DFT results

crystal, space group, case, experiment, functional, remark, result
ordered In₀.₂₅Ga₀.₇₅N, P3m1, -, "In0.25Ga0.75N (alloy, P63mc): band gap 2.55 eV (film, 105 nm, 295 K, optical transmission)", HSE12, -, calculated E_gap 2.25 eV
BaPdN, P42/mmc, -, -, DFT (r2SCAN), -, calculated E_gap 0.00 eV
YTiPO, P4/nmm, cell parameters taken from YRuPO, -, DFT (r2SCAN), -, calculated E_gap 0.00 eV
ordered In₀.₅Ga₀.₅N, R3m, -1% (0001) biaxial strain, -, GFN1-xTB (tight binding), -, volume 14.7 Å³ per atom
Pb₃MgS₂Se₂, R3m, -, -, DFT-PBEsol, -, "C33 90.33 GPa; C44 43.58 GPa; ν_VRH 0.286; isotropic aggregate VP 3.709 km/s; speed of sound (shear waves, polycrystal) 2.032 km/s; ΘD (elastic) 230.7 K"
CaNi₂GaSi, I4mm, -, -, hybrid DFT (HSE06), -, calculated E_gap 0.00 eV
BaCu₂Al₃, P6/mmm, -, -, PET-OMAD-S (machine-learned potential), without LO-TO splitting, top zone-centre optical mode 306 cm-1
BaY₂O₂, I4/mmm, -, -, DFT (r2SCAN), -, ρλ along the c-axis 73.07 10⁻¹⁶ Ω m²
Ba2NF, R-3m, -, -, DFT (r2SCAN), -, lattice parameter a 3.994 Å; cell length c 19.92 Å; theoretical density 5.569 g/cc; ⟨dNN⟩ 2.799 Å; distance from fluorine to the closest atom in its first coordination shell 2.935 Å; maximum first-shell bond length around fluorine 2.935 Å
BaMgB₂O₅, C2, -, -, DFT (r2SCAN), -, lowest zone-centre optic mode frequency (negative when imaginary) 112.5 cm-1; mean electronic dielectric constant ε∞ 2.711; zero-frequency electronic refractive index (directional average) 1.647
Sr₃PBr₃, Pm3̄m, -, -, PET-MAD-S 1.6 (machine-learned potential), -, "isotropic aggregate VP 3.999 km/s; speed of sound (shear waves, polycrystal) 2.335 km/s; ΘD (elastic) 237.9 K"
Ga₄AlP₄As, Imm2, "+1.6% biaxial strain parallel to (010), zero out-of-plane strain", -, DFT-PBEsol, without LO-TO splitting, top zone-centre optical mode 434 cm-1
Sn₂O₃, C2/m, -2% (001) biaxial strain, -, DFT (LDA), -, volume 14.4 Å³ per atom
CaLiYIn, F4̄3m, cell parameters taken from CaLiScIn, -, DFT (r2SCAN), -, ⟨dNN⟩ 3.180 Å; ⟨d⟩ from the Y site to its 8 NNs 3.180 Å
CsLi₂P, Pmmn, -, -, DFT-PBEsol, -, CBM effective mass 0.28 mₑ
V2B3, Cmcm, +3% uniaxial strain along [100], unstrained V2B3 (Cmcm): volume 8.41 Å³/atom (diffraction), DFT-PBEsol, -, volume 8.3 Å³ per atom
CaCdAsH, P6₃mc, -, -, PBEsol+D3(BJ)-ATM, -, CBM effective mass 0.45 mₑ
InAlPAs, P3m1, +3% shear strain between [1-100] and [0001], -, DFT (r2SCAN), -, total (electronic + ionic) dielectric constant 11.3
ilmenite-type ZnGeO₃, -, -, -, PET-MAD-S 1.6 (machine-learned potential), -, volume 9.9 Å³ per atom
TaNi6In, P4/mmm, -, -, HISS+SOC, -, mean density of states in a window of roughly ±0.2 eV centred on EF 0.123 states/eV per atom
InGa5Sb6, R3, -, -, GW (G0W0 from r²SCAN), -, calculated E_gap 0.55 eV
YCuSe₂, C2/m, -, -, DFT-PBEsol, -, volume 22.2 Å³ per atom
Y2Cl3I3, P-6, -, -, DFT-PBEsol, doubtful: the cell is unstable against strain in DFT, C11 -5.36 GPa; C12 27.14 GPa; C13 25.89 GPa; C33 79.05 GPa; C44 24.59 GPa
CsLaIn₂I₆, R3, -, -, DFT-PBEsol, doubtful: two programs disagree under PBEsol, CBM effective mass 7.74 mₑ
AlBNAs, R3m, -3% biaxial strain in the (11-20) plane, -, revM11, -, calculated minimum direct band gap 6.505 eV
D019 WCo3, P63/mmc, +3% biaxial strain in the (10-10) plane, "unstrained WCo3 (P63/mmc): a = 5.12, c = 4.116 Å (quoted from experiment)", DFT (r2SCAN), -, cell length c 4.232 Å; theoretical density 12.67 g/cc; ⟨dNN⟩ 2.474 Å; distance from tungsten to the closest atom in its first coordination shell 2.507 Å; maximum first-shell bond length around tungsten 2.602 Å; out-of-plane strain ε⊥ for the (101̄0) orientation -1.916 %
ZrTi3S8, R-3m, at 3 GPa, -, hybrid DFT (HSE06), -, calculated minimum direct band gap 0.226 eV
IrCu₂Ga, P4/mmm, -, -, BLYP, -, volume 14.1 Å³ per atom
SrIn₂S₄, I422, -, -, DFT-PBEsol, -, CBM effective mass 0.27 mₑ
Co₃Ni, Pm3̄m, -, -, HSEsol, -, total magnetic moment per atom 1.53 Bohr magnetons per atom
MoInZn₂, P4/mmm, -, -, DFT-PBEsol, doubtful: the cell is unstable against strain in DFT, C11 190.8 GPa; C12 76.40 GPa; C13 55.72 GPa; C33 117.5 GPa; C44 -57.80 GPa
YZrZn4, F-43m, -, -, DFT (r2SCAN), -, lowest zone-centre optic mode frequency (negative when imaginary) 109.7 cm-1